Computed values

wurtzite zinc oxide
functional: AM05
speed of sound for longitudinal waves: 5.87 km s⁻¹
transverse sound speed cT: 2.72 km s⁻¹
ΘD: 400 K
observed: longitudinal speed of sound 6.4 km/s (300 K), transverse speed of sound 2.86 km/s (298 K), Debye temperature 416 K (wurtzite, calorimetric, low-temperature limit)

auricupride (Cu3Au)
functional: BLYP
speed of sound for longitudinal waves: 3.69 km s⁻¹
transverse sound speed cT: 1.62 km s⁻¹
ΘD: 222 K
observed: Debye temperature 285 K (ordered L1_2, calorimetric)

CaMgSi (calcium magnesium silicide) (Pnma)
functional: DFT (LDA)
speed of sound for longitudinal waves: 6.97 km s⁻¹
transverse sound speed cT: 4.30 km s⁻¹
ΘD: 507 K

CeNi2Al3 (P6/mmm)
functional: revPBE
speed of sound for longitudinal waves: 5.95 km s⁻¹
transverse sound speed cT: 3.51 km s⁻¹
ΘD: 453 K

CsH2PO4 (cesium dihydrogen phosphate) (P2_1/m)
functional: vdW-DF3-opt2
speed of sound for longitudinal waves: 3.53 km s⁻¹
transverse sound speed cT: 1.87 km s⁻¹
ΘD: 246 K

Cr2AlC MAX phase (P63/mmc)
functional: DFT (LDA)
speed of sound for longitudinal waves: 8.59 km s⁻¹
transverse sound speed cT: 5.19 km s⁻¹
ΘD: 779 K
observed: longitudinal speed of sound 7550 m/s, or 7.55 km/s (211 MAX phase), transverse speed of sound 4.45 km/s (polycrystal, ultrasonic speeds of sound), Debye temperature 673 K (polycrystal, calorimetric, low-temperature heat capacity)

BaSn5 (P6/mmm)
functional: DFT-PBEsol
speed of sound for longitudinal waves: 3.09 km s⁻¹
transverse sound speed cT: 1.62 km s⁻¹
ΘD: 174 K
observed: Debye temperature 182.5 K (hexagonal, AlB2-derived variant, single crystal, calorimetric, relaxation heat capacity)

Ca3Al2Si3O12 garnet
functional: LAK
speed of sound for longitudinal waves: 9.50 km s⁻¹
transverse sound speed cT: 5.58 km s⁻¹
ΘD: 841 K
observed: longitudinal speed of sound 9.29 km/s (grossular garnet, 300 K, isotropic average from elastic moduli), transverse speed of sound 5.43 km/s (grossular, 298 K, Voigt-Reuss-Hill average), Debye temperature 824 K (grossular garnet, 300 K)

YAuGe (P6_3mc)
functional: revTPSS
speed of sound for longitudinal waves: 4.25 km s⁻¹
transverse sound speed cT: 2.37 km s⁻¹
ΘD: 287 K
observed: Debye temperature 289 K (calorimetric, T^3 term of the low-temperature specific heat)

spinel mercury chromium selenide
functional: vdW-DF-cx
speed of sound for longitudinal waves: 3.92 km s⁻¹
transverse sound speed cT: 1.83 km s⁻¹
ΘD: 216 K
observed: Debye temperature 540 K (spinel, high temperature range)

gamma-Si3N4 (Fd-3m)
functional: BEEF-vdW
speed of sound for longitudinal waves: 12.6 km s⁻¹
transverse sound speed cT: 7.98 km s⁻¹
ΘD: 1272 K
observed: longitudinal speed of sound 12.55 km/s (cubic spinel (gamma), ceramic, Brillouin scattering), transverse speed of sound 7.84 km/s (cubic spinel (gamma), ceramic, Brillouin scattering); Si3N4 (phase not stated): Debye temperature 1150 K

half-Heusler ZrCoSb
functional: DFT-PBE
speed of sound for longitudinal waves: 5.49 km s⁻¹
transverse sound speed cT: 3.14 km s⁻¹
ΘD: 389 K
observed: longitudinal speed of sound 5.623 km/s, transverse speed of sound 3.12 km/s (give or take 0.22, at room temperature, by ultrasonic pulse-echo, on a polycrystal), Debye temperature 392 K (polycrystal, from elastic constants, from speeds of sound)